Computed values

Q: What does PBEsol give for TiRh4Zn2Mg (P4/mmm) (on the lattice of TiRh4Zn2Al)?
A: The ρph(300 K) in the ab plane is 9.116 μΩ·cm, the ρph(300 K) along c is 9.166 μΩ·cm, the e-ph coupling constant is 0.185 and the electronic mean free path at T = 300 K is 15.20 nm.

Q: What does LDA give for Fe3Ge (Pm-3m)?
A: The mean atomic volume is 11.1 Å^3/atom.
Experimentally, Fe3Ge (P63/mmc) has a volume of 12.21 Å³/atom (diffraction).

Task: estimate the SevenNet-0 (machine-learned potential) result for tetragonal ZrAlC2 (zirconium aluminum carbide) (No. 123).
Answer: enthalpy of formation -0.03 eV per atom

Q: What does PBEsol give for trigonal GaB2P3 (No. 156)?
A: The enthalpy of formation is -0.20 eV per atom.

Task: estimate the PET-OMat-S (machine-learned potential) result for monoclinic MgBe2ZnSe3S (No. 8).
Answer: B0 63 GPa

Q: What does LDA give for orthorhombic GaAlN2 (gallium aluminum nitride) (No. 31) (ε_biax = -3% in the (001) plane)?
A: The computed energy gap is 3.18 eV.

Task: estimate the PBEsol result for monoclinic intermetallic IrRhPt10 (No. 12).
Answer: average DOS within approximately ±0.4 eV of the Fermi level 1.486 states/eV per atom, Hill shear modulus 89.46 GPa, isotropic Young's modulus in the Voigt–Reuss–Hill (VRH) scheme 243.8 GPa, frequency of the highest optical mode at Γ in the computed cell 210.8 cm^-1, formation energy referenced to the Cmmm phases of RhPt5 and IrPt5 -1.786 meV per atom and Poisson's ratio (Hill) 0.363

Q: What does PBEsol give for RbBiTe2 (R-3m)?
A: The computed energy gap is 1.04 eV.

Task: estimate the optB88-vdW result for cubic NbS (niobium sulfide) (No. 221).
Answer: mean atomic volume 18.8 Å^3/atom
Experimentally, NbS (P-6m2) has a volume of 15.55 Å³/atom (diffraction).

Q: What does r2SCAN give for cubic intermetallic ZrVRu2 (No. 225)?
A: The mean atomic volume is 15.3 Å^3/atom.

Task: estimate the r2SCAN result for cubic intermetallic ZrTiZn4 (No. 216).
Answer: total magnetic moment per atom 0.43 μB per atom

Q: What does LDA give for rhombohedral CaMgBiI (calcium magnesium bismuth iodide) (No. 166)?
A: The electron effective mass m* is 0.33 m₀.

Task: estimate the PBEsol result for cubic intermetallic Sc2AlHg (No. 225) (in the Sc2AlIn lattice).
Answer: average DOS within approximately ±0.2 eV of the Fermi level 0.875 states/eV per atom and mean Fermi speed 2.643 10⁵ m/s

Q: What does r2SCAN+rVV10 give for InGa5BAs7 (R3m) (+1.5% uniaxial strain along [0001])?
A: The strain energy is 2.283 meV per atom and the uniaxial normal stress (compression negative) is 2.230 GPa.

Task: estimate the HSE12s result for trigonal MoRuIrO6 (molybdenum ruthenium iridium oxide) (No. 156) (ε_biax = -0.5% in the (0001) plane).
Answer: mean atomic volume 9.3 Å^3/atom

Task: estimate the r2SCAN result for tetragonal LaCoP (lanthanum cobalt phosphide) (No. 109) (ε_biax = -0.8% in the (001) plane).
Answer: average DOS within approximately ±0.2 eV of the Fermi level 0.956 states/eV per atom, strain energy 1.265 meV per atom and mean in-plane stress σ∥ (positive = tensile) -1.486 GPa

Task: estimate the r2SCAN+SOC result for monoclinic In2AlGaN3As (No. 6).
Answer: mean atomic volume 15.6 Å^3/atom

Task: estimate the MS1 result for monoclinic CsO3 (cesium oxide) (No. 4) (in the RbO3 lattice).
Answer: average DOS within approximately ±0.2 eV of the Fermi level 1.002 states/eV per atom

Task: estimate the PBEsol result for tetragonal intermetallic PdCuZn2 (No. 123).
Answer: direction-averaged resistivity scaling figure of merit (ρ0λ) 8.118 10⁻¹⁶ Ω m², basal-plane resistivity scaling figure of merit (ρ0λ) 8.170 10⁻¹⁶ Ω m², c-axis resistivity scaling figure of merit (ρ0λ) 8.017 10⁻¹⁶ Ω m² and Poisson's ratio (Hill) 0.400

Task: estimate the PET-OMAD-S (machine-learned potential) result for tetragonal intermetallic SrCa2Zn3 (No. 123).
Answer: Hill shear modulus 23.22 GPa, isotropic Young's modulus in the Voigt–Reuss–Hill (VRH) scheme 56.84 GPa, c11 57.10 GPa, c12 22.53 GPa, c13 23.07 GPa and c33 56.94 GPa

Task: estimate the HSE06 result for trigonal Ni2In2Sb (nickel indium antimonide) (No. 164) (remark: without LO-TO splitting).
Answer: highest Γ-point phonon frequency 171 cm^-1

Task: estimate the PBEsol result for HgGa2S2Se2 (C2) (+3% shear strain between [100] and [010]).
Answer: lowest zone-centre optic mode frequency (negative when imaginary) 48.85 cm^-1

Task: estimate the PBEsol result for trigonal Ti3V3C2N4 (No. 156).
Answer: B0 311 GPa

Q: What does r2SCAN give for tetragonal Zn4O3S (No. 121) (at p = 8 GPa)?
A: The lowest zone-centre optic mode frequency (negative when imaginary) is 107.4 cm^-1, the average electronic part of the relative permittivity is 4.831 and the long-wavelength index of refraction (isotropic average) is 2.198.

Task: estimate the LAK result for NiAs-type SnCu (P63/mmc) (+2.4% biaxial strain in the (10-10) plane).
Answer: average DOS within approximately ±0.2 eV of the Fermi level 0.315 states/eV per atom and mean Fermi speed 11.80 10⁵ m/s

Task: estimate the HISS result for orthorhombic intermetallic Mg2PtAg (No. 47).
Answer: average DOS within approximately ±0.2 eV of the Fermi level 0.230 states/eV per atom and mean Fermi speed 11.24 10⁵ m/s

Q: What does AM05 give for tetragonal La2AsTe (No. 123) (in the La2AsSe lattice)?
A: The computed energy gap is 0.00 eV.

Task: estimate the GW (G₀W₀@r2SCAN) result for Ga4Al2P3As3 (P-4m2).
Answer: computed energy gap 1.98 eV

Q: What does PBEsol give for tetragonal intermetallic HfZr4Zn (No. 123) (remark: without LO-TO splitting)?
A: The highest Γ-point phonon frequency is 185 cm^-1.

Q: What does r2SCAN+SOC give for ZrVGe (I4/mmm)?
A: The average DOS within approximately ±0.4 eV of the Fermi level is 0.576 states/eV per atom.

Task: estimate the SCAN+rVV10 result for TiV2WN4 (P3m1) (on the lattice of TiTa2WN4).
Answer: average DOS within approximately ±0.2 eV of the Fermi level 0.279 states/eV per atom

Q: What does PBEsol give for Hf2TiPt9 (P-3m1)?
A: The average DOS within approximately ±0.4 eV of the Fermi level is 0.454 states/eV per atom, the Hill shear modulus is 123.4 GPa, the isotropic Young's modulus in the Voigt–Reuss–Hill (VRH) scheme is 319.7 GPa, the frequency of the highest optical mode at Γ in the computed cell is 206.8 cm^-1, the formation energy referenced to the Pm-3m phases of TiPt3 and HfPt3 is 7.128 meV per atom and the Poisson's ratio (Hill) is 0.296.